Calculated properties

| Formula | Symmetry | Case | expt. | Theory | Result |
|---|---|---|---|---|---|
| radtkeite (Hg$_{3}$S$_{2}$ICl) | - | - | volume = 27.56 Å³/atom (diffraction) | r2SCAN+rVV10 | mean atomic volume 28.2 Å³/atom |
| AlRuCrZr | F$\bar{4}$3m, No. 216 | Ru-99 Moessbauer spectrometry | - | DFT-r2SCAN | isomer shift (IS) at the Ru site relative to Ru metal -0.27 mm/s; eQV_zz(Ru) 0.00 mm/s |